Simulation summary

Calculations on HgI (F-43m, No. 216) with DFT (LDA) yield a N(E) within ~0.2 eV of EF of 0.801 states/eV per atom and a mean Fermi velocity ⟨vF⟩ of 3.710 10⁵ m/s.
With DFT (PBEsol), we obtain for RbCs5I6 (P-3m1, No. 164) a direction-averaged hole mass mh (harmonic mean) of 1.181 m_e, a polycrystalline shear modulus in the Voigt-Reuss-Hill approximation of 4.55 GPa, a VRH-averaged elastic modulus E of 11.88 GPa, an elastic tensor component C11 of 16.07 GPa and an elastic tensor component C12 of 5.69 GPa.
With DFT (PBE), we obtain for Ga4N (Pm-3m, No. 221) a theoretical band gap of 0.00 eV.
Calculations on rutile-type ZrO2 ((001) biaxial strain, ε = -1.5%) with rigid-ion Morse (force field) yield a volume per atom of 12.6 Å3/atom. As measured, unstrained ZrO2 (P21/c) has a volume of 11.72 Å³/atom (diffraction).
With DFT (LDA), we obtain for CuPt-ordered GaAs0.5Sb0.5 (+3% [0001] uniaxial strain) (remark: doubtful) a N(E) within ~0.2 eV of EF of 0.042 states/eV per atom.
With PBEsol+D3(BJ), we obtain for MgKP (P4/nmm, No. 129) a volume per atom of 23.3 Å3/atom.
With DFT (PBEsol), we obtain for ScAuSe2 (P3m1, No. 156) ((11-20) biaxial strain, ε = +1.2%) an energy difference ΔE with respect to the unstrained lattice of 0.643 meV per atom and a direction-averaged in-plane stress σip (positive for tension) of 0.424 GPa.
With hybrid DFT (HSE06), we obtain for a two-dimensional crystal of CdO (at the lattice parameters of SnO) an electron affinity (EA) of 4.48 eV.